Computed values

TaSiC2 (space group P63mc, no. 186) | DFT (PBE) | C33 397.1 GPa | C44 58.64 GPa
TiAu, (110)-oriented slab, thickness of about 7 Å, with substitution of the outermost Au by Cu | DFT-LDA | net magnetization 0.3 μB/atom
Ge5Si (space group Imm2, no. 44) | r2SCAN meta-GGA | calculated band gap 0.6 eV
HfNiSi (space group I-4m2, no. 119), neutral V_Si defect, biaxial ε∥ = -0.75%, (001) plane in the ordered lattice's basis, cell size 24 atoms | DFT (PBE) | mean outward NN displacement Δr around the defect 0.086 Å | maximum host-atom displacement 0.087 Å
θ-CuGa2 (001) surface, film thickness 17.3 Å | PW91 | calculated band gap 0.0 eV
C (carbon) (space group Fmmm, no. 69), two-dimensional (2D) nanosheet, 3L | r2SCAN+rVV10 | WF 4.3 eV; vs measured: C (graphene): work function 4.5 eV (monolayer, undoped)
Sb2SeTe2 (space group Cm, no. 8) | HSE06@PBE | calculated band gap 0.3 eV; vs measured: Sb2SeTe2 (alloy, R-3m): band gap 0.24 eV (300 K, infrared transmission)
Cs2Rb2Cl3Br (space group Pmm2, no. 25), neutral Li_i defect, biaxially strained by +0.8% in the (100) plane (tetragonal {110}), cell of 32 atoms | DFT-LDA | calculated largest energy gap near the Fermi level 4.093 eV | calculated energy gap between occupied and unoccupied states 0.000 eV
Ni3Pd, (111)-oriented slab, thickness of about 8 Å, with substitution of the outermost Ni by Co | DFT (PBE) | WF 5.0 eV
YAlO3 (yttrium orthoaluminate) (space group R-3c, no. 167) | DFT (PBE) | average ε∞ 4.238; vs measured: YAlO3 (orthorhombic distorted perovskite (Pbnm), Pnma): electronic permittivity 3.677 (single crystal, along a, 300 K, spectroscopic ellipsometry)
vacancy-ordered double perovskite rubidium hexachloropalladate, Ba_Rb defect, site fraction 1/8 | DFT (PBEsol) (remark: doubtful) | total spin magnetic moment of the cell 0.203 Bohr magnetons | largest atomic spin magnetic moment 0.023 Bohr magnetons
MgZnO2 (space group Pmn21), neutral O vacancy (next to 3 Mg and 1 Zn), under +2% of biaxial strain in the (001) plane ({0001} on the underlying hexagonal axes), 32-atom cell, from the pure elements | SevenNet-0 (machine-learned potential) | defect formation enthalpy ΔHf 6.1 eV